Computed values

According to AM05, tetragonal Pd₂Au₂Zn (space group I4/mmm) has a volume per atom of 15.1 Å³/atom.
At the r2SCAN+D3(BJ) level, hexagonal xenon (space group P6₃/mmc) (external pressure of 4.5 GPa) shows a volume per atom of 41.2 Å³/atom.
At the HISS level, cubic KAg₃ZrSe₄ (space group P-43m) (-0.8% [110] uniaxial strain) shows a volume per atom of 30.7 Å³/atom.
At the PET-MAD-S 1.6 (machine-learned potential) level, tetragonal magnesium indium selenide (space group I-42m) shows a volume per atom of 28.7 Å³/atom.
According to r2SCAN+SOC, cubic tungsten triselenide (space group Pm-3m) ((001) plane strained biaxially by +0.8%) has a volume per atom of 30.1 Å³/atom.
In experiments on TiFe2Sn (Fm-3m), the volume is 14.01 Å³/atom (diffraction). According to HISS, L21 TiFe₂Sn has a volume per atom of 13.1 Å³/atom.
According to hybrid DFT (HSE06), ilmenite zinc metastannate (+1.2% [0001] uniaxial strain) has a volume per atom of 11.5 Å³/atom.
According to rev-vdW-DF2, orthorhombic LuScHfC₂ (space group Imm2) has a volume per atom of 15.7 Å³/atom.
According to hybrid DFT (HSE06), Sc4Au6CuPd (space group I4mm) has a volume per atom of 17.8 Å³/atom.
In the lab, RbScO2 (P63/mmc) at ambient pressure shows a volume of 14.63 Å³/atom (diffraction). According to DFT (r2SCAN), hexagonal RbScO₂ (space group P6₃/mmc) (external pressure of 1.5 GPa) has a volume per atom of 14.4 Å³/atom.
At the hybrid DFT (HSE06) level, orthorhombic RuIr₃ (space group Fmmm) shows a volume per atom of 13.8 Å³/atom.
At the BLYP level, MgCoO2 (space group P4/mmm) (remark: not the ground state) shows a volume per atom of 9.7 Å³/atom.
According to DFT-PBEsol, BaSiTe3 (space group P-1) has a volume per atom of 34.7 Å³/atom.
At the r2SCAN+SOC level, hexagonal ScNb₃ (space group P6₃/mmc) shows a volume per atom of 19.8 Å³/atom.
At the hybrid DFT (HSE06) level, Ag2CdSnSe2Te2 (space group Fmm2) shows a volume per atom of 31.1 Å³/atom.
According to DFT (LDA), trigonal Ta₃MoGe₂C₂ (space group P3m1) has a volume per atom of 13.5 Å³/atom.
At the DFT-PBEsol level, tetragonal MgRhCu₂ (space group I-4m2) shows a volume per atom of 13.1 Å³/atom.
According to TM, tetragonal RbNa₂H₂F (space group I4/mmm) has a volume per atom of 17.6 Å³/atom.
At the DFT-PBEsol level, rhombohedral Al₆Si₅ (space group R-3c) ((0001) plane strained biaxially by -2.4%) shows a volume per atom of 18.4 Å³/atom.
According to WC, tetragonal La₃Zn₂ (space group I4/mmm) has a volume per atom of 26.8 Å³/atom.
In the lab, unstrained TlSbF4 (P21/c) shows a volume of 18.04 Å³/atom (diffraction). At the DFT-PBEsol level, TlSbF4 (space group C2) (+2% biaxial strain in the (001) plane) shows a volume per atom of 19.9 Å³/atom.
Experiment gives unstrained YN (Fm-3m) a volume of 14.50 Å³/atom (diffraction). According to DFT (r2SCAN), rock-salt yttrium nitride ((001) plane strained biaxially by +1%) has a volume per atom of 14.9 Å³/atom.
When unstrained WAlO4 (C2/m) is measured, the volume is 9.78 Å³/atom (diffraction). At the PET-OMAD-S+D3(BJ) (machine-learned potential) level, monoclinic WAlO₄ (space group C2/m) ((001) plane strained biaxially by +2%) shows a volume per atom of 10.0 Å³/atom.
At the hybrid DFT (HSE06) level, TaNb3B4 (space group Cm) shows a volume per atom of 11.2 Å³/atom.